Calculated properties

| compound | symmetry | system | theory | mean atomic volume [Å^3/atom] | experimental value |
|---|---|---|---|---|---|
| TbPt2In | P63/mmc | - | r²SCAN | 20 | - |
| Ba2ZnN2 | I4/mmm | - | r²SCAN | 22 | volume 22.51 Å³/atom (diffraction) |
| LiTbS2 | R-3m | - | r²SCAN | 21 | - |
| Gd2Ni3Si | P63/mmc | - | r2SCAN+rVV10 | 15 | - |
| Co2AlO4 | Imma | - | r²SCAN | 9 | - |
| Fe5Zn3 | Cmmm | - | r²SCAN | 13 | - |
| TaNb2O6 | P42/mnm | - | HSE | 12 | - |
| Sm2Te3 | Pnma | - | r²SCAN | 32 | - |
| AgIn2AsSe2 | I-4m2 | - | r²SCAN | 28 | - |
| Ti2In2N | R-3m | - | r2SCAN+rVV10 | 16 | - |
| Y4MgPd | F-43m | - | r²SCAN | 28 | - |
| Ag8Mg15Al8SnTe32 | I-4 | - | r²SCAN | 33 | - |
| K16Si8TeSe7S16 | Cm | - | r2SCAN+rVV10 | 28 | - |
| NaAgIn2Se4 | I-4 | - | r²SCAN | 29 | - |
| Zr8O3N2 | C2/m | - | r²SCAN | 15 | - |
| TiPdAl | P63/mmc | - | r2SCAN+rVV10 | 15 | - |
| Pb3V2O8 | R-3m | spin polarization neglected | r2SCAN+U | 15 | Pb3V2O8 (R-3m): volume 16.27 Å³/atom (diffraction) |
| Ta2VC3 | C2/m | - | r²SCAN | 11 | - |
| UMn6Ge6 | Immm | - | r²SCAN | 15 | - |
| ZnMnF6 | R-3 | - | r²SCAN | 12 | - |
| La2Zn5Al | Amm2 | - | GGA-PBEsol | 20 | - |
| Fe5Ga3 | Cmmm | - | r²SCAN | 13 | - |
| La2Pd2O5 | P42/m | - | HSE | 14 | volume 14.05 Å³/atom (diffraction) |
| Sr7ZnTa32O88 | P312 | - | r²SCAN | 13 | - |